| crystal | space group | system | functional | remark | result | experimental value |
|---|---|---|---|---|---|---|
| Pb4BaTeS4 | #44 | - | r2SCAN meta-GGA | - | volume per atom 29.6 Å^3/atom | - |
| Al3Fe5 | #229 | Pb at the Al position (PbAl), substituted fraction x = 1/12 | AM05 | - | electronic density of states near the Fermi level (within about 0.4 eV) 1.068 states/eV per atom; near-E_F spin polarization -25.74 %; net spin magnetization integrated over the cell 17.6 Bohr magnetons; maximum spin magnetic moment on a single atom 2.262 Bohr magnetons | - |
| fluorite-type platinum dialuminide | - | Zn at the Pt position (ZnPt), doped with 25% zinc | WC | - | electronic density of states near the Fermi level (within about 0.4 eV) 0.353 states/eV per atom | - |
| CuAgCo2(11-20) surface | #160 | 5.2 Å thick film | r2SCAN meta-GGA | - | E_vac − E_F 4.28 eV | - |
| Zn6VTi | #187 | neutral Zn vacancy (Vac_Zn) (site 2 of 2), 24-atom host supercell | r²SCAN+D3(BJ) | - | electronic density of states near the Fermi level (within about 0.4 eV) 0.585 states/eV per atom; near-E_F spin polarization 17.42 %; net spin magnetization integrated over the cell 5.769 Bohr magnetons; maximum spin magnetic moment on a single atom 2.259 Bohr magnetons | - |
| HfZr3S8 | P2/m | sheet, 2 layers | rVV10 | - | theoretical lowest direct band-gap energy E_dir 1.150 eV | - |
| In4AgZr5(1 0 1) surface | #123 | 9.2 Å thick film | HSE06 hybrid DFT | doubtful: it includes the strain energy of another functional's geometry | specific surface energy 1.68 J/m2 | - |
| Ir10Pd2Sc3La6Sb9 | #3 | large pair separation | optB88-vdW | doubtful: it includes the strain energy of another functional's geometry | pair association energy (negative favors association) 0.284 eV | - |
| Al16Ir2Ti3Hf | #107 | - | PBEsol+D3(BJ)-ATM | - | electronic density of states near the Fermi level (within about 0.4 eV) 0.438 states/eV per atom; enthalpy of mixing ΔH_mix from the P4/mmm end members Hf2IrAl8 and Ti2IrAl8 2.213 meV per atom | - |
| Al3AuLa3Si2 | #189 | - | r2SCAN meta-GGA | - | unit-cell edge length a 7.292 Å; c 4.434 Å; crystal density 6.106 g/cm^3; average nearest-neighbor distance ⟨d_NN⟩ 2.890 Å; avg. distance from Au to its 9 NNs 2.865 Å | - |
| Ga2Cu3Y | #194 | - | HSE06 hybrid DFT | - | electronic density of states near the Fermi level (within about 0.4 eV) 0.353 states/eV per atom | - |
| V3Te2 | #139 | P at the Te position (P_Te), substituted fraction x = 1/10 | MACE-MPA-0 (machine-learned potential) | doubtful: it includes the strain energy of another functional's geometry | substitution energy E_sub -0.51 eV | - |
| SnSiTe3 | P-1 | As substituting for Te (site 2 of 3), 1 in 18 | vdW-DF3-opt1 | doubtful: it includes the strain energy of another functional's geometry | substitution energy E_sub 0.88 eV | - |
| AlGa5Mg6 | #71 | neutral Ga vacancy (VGa) (site 1 of 3), 36-atom host supercell | HSE06 hybrid DFT | - | electronic density of states near the Fermi level (within about 0.4 eV) 0.313 states/eV per atom | - |
| ilmenite-type LN | #148 | Pd at the Li position (PdLi), substituted fraction x = 1/8 | DFT-LDA | doubtful: it includes the strain energy of another functional's geometry | substitution energy E_sub 5.27 eV | - |
| Ca2SrTe3(0 0 1) surface | #71 | 20.4 Å thick film | DFT-LDA | - | E_vac − E_VBM 4.54 eV | - |
| Au2Pt3(10-11) surface | #166 | 9.7 Å thick film | r2SCAN meta-GGA | - | electronic density of states near the Fermi level (within about 0.2 eV) 1.033 states/eV per atom | - |
| Ga2Ti(0 0 1) surface | #141 | 6.0 Å thick film | HSE06 hybrid DFT | - | E_vac − E_F 4.13 eV | - |
| GaIn3Sb2As2 | #38 | - | HISS+SOC | - | theoretical band-gap energy 0.66 eV | - |
| Ti3C2O | #12 | neutral Ti vacancy (VTi) (site 2 of 2), 36-atom cell, μ_i = μ_i(pure element) | r²SCAN+D3(BJ) | - | formation enthalpy 5.13 eV | - |
| RuYSi(1 0 0) surface | #129 | 6.2 Å thick film | r2SCAN meta-GGA | - | E_vac − E_F 3.75 eV | - |
| CsCl-type RuSi | Pm-3m | Li substituting for Si, 1 in 16 | r2SCAN meta-GGA | doubtful | substitution energy E_sub -0.63 eV | - |
| In2S3 | I41/amd | - | DFT (PBEsol) | - | ΔH_f -0.60 eV atom⁻¹ | formation enthalpy = -360 kJ/mol (298 K, thermochemical tables) |
| LaPdGa2Si | Imm2 | (010) surface, 12.6 Å film | optB88-vdW | - | E_vac − E_F 3.95 eV | - |